With PET-OMAD-S (machine-learned potential), we obtain for NaLaRuH6 (sodium lanthanum ruthenium hydride) (space group No. 216) (remark: without LO-TO splitting) a maximum zone-center phonon frequency (no LO-TO splitting) of 1785 cm-1.
In the lab, unstrained ZrS3 (P21/m) shows a highest zone-centre phonon of 525 cm⁻¹ (Raman). Calculations on ZrS3 (space group P21/m) (-1.5% uniaxial strain along [010]) with r²SCAN+D3(BJ) (remark: without LO-TO splitting) yield a maximum zone-center phonon frequency (no LO-TO splitting) of 540 cm-1.
With DFT (PBEsol), we obtain for BeGaAlTe4 (beryllium gallium aluminum telluride) (space group No. 82) (+0.8% biaxial strain in the (001) plane) (remark: without LO-TO splitting) a maximum zone-center phonon frequency (no LO-TO splitting) of 460 cm-1.
With DFT (PBEsol), we obtain for beta-Lu2Si2O7 (at 8 GPa) (remark: without LO-TO splitting) a maximum zone-center phonon frequency (no LO-TO splitting) of 1111 cm-1.
With r2SCAN meta-GGA, we obtain for GaAlP2 (gallium aluminum phosphide) (space group No. 10) (remark: without LO-TO splitting) a maximum zone-center phonon frequency (no LO-TO splitting) of 470 cm-1.
With HISS, we obtain for Sc2AlGaN4 (scandium aluminum gallium nitride) (space group No. 12) (remark: without LO-TO splitting) a maximum zone-center phonon frequency (no LO-TO splitting) of 724 cm-1.
Calculations on PtCl2Br2 (space group No. 10) with HSE06+D3(BJ) (remark: doubtful; without LO-TO splitting) yield a maximum zone-center phonon frequency (no LO-TO splitting) of 348 cm-1.
With PET-OMat-S (machine-learned potential), we obtain for RhNiCu2 intermetallic (space group No. 25) (remark: without LO-TO splitting) a maximum zone-center phonon frequency (no LO-TO splitting) of 248 cm-1.
With r2SCAN meta-GGA, we obtain for CdZn5S4Se2 (space group No. 156) (remark: without LO-TO splitting) a maximum zone-center phonon frequency (no LO-TO splitting) of 340 cm-1.
With PET-OMat-S (machine-learned potential), we obtain for Y2CoAl3 intermetallic (space group No. 8) (remark: without LO-TO splitting) a maximum zone-center phonon frequency (no LO-TO splitting) of 341 cm-1.
Calculations on BaCdCu intermetallic (space group No. 187) with PET-OMat-S (machine-learned potential) (remark: without LO-TO splitting) yield a maximum zone-center phonon frequency (no LO-TO splitting) of 132 cm-1.
With r²SCAN+D3(BJ), we obtain for ZrHf2SSe5 (space group No. 156) (on the lattice of ZrPt2SSe5) (remark: without LO-TO splitting) a maximum zone-center phonon frequency (no LO-TO splitting) of 322 cm-1.
With DFT-LDA, we obtain for 2H-WTe2 (+2.4% biaxial strain in the (0001) plane) (remark: without LO-TO splitting) a maximum zone-center phonon frequency (no LO-TO splitting) of 243 cm-1.
When unstrained WSe2 (P63/mmc) is measured, the highest zone-centre phonon is 310 cm⁻¹ (resonant Raman scattering). With rVV10, we obtain for 2H-WSe2 (space group No. 194) (+4.5% shear strain between [1-100] and [11-20]) (remark: without LO-TO splitting) a maximum zone-center phonon frequency (no LO-TO splitting) of 290 cm-1.
Calculations on Ag2Cu3 (space group C2/m) with MACE-MPA-0 (machine-learned potential) (remark: without LO-TO splitting) yield a maximum zone-center phonon frequency (no LO-TO splitting) of 179 cm-1.
Calculations on AuVO3 (space group Cm) with DFT (PBEsol) (remark: without LO-TO splitting) yield a maximum zone-center phonon frequency (no LO-TO splitting) of 972 cm-1.